Within r2SCAN+rVV10, ZrVZn in I4/mmm is found to have a computed Eg of 0.00 eV. Within HSE06+D3, CrMo7F48 in Immm is found to have a computed Eg of 3.87 eV. Mg7Zn16BiAs16 in C2/m was studied in B3LYP, where its computed Eg equals 0.00 eV. Within r2SCANh, KTaO3 in Pm-3m is found to have a computed Eg of 3.43 eV. In experiments on it, the band gap is 3.55 eV (295 K, spectroscopic ellipsometry).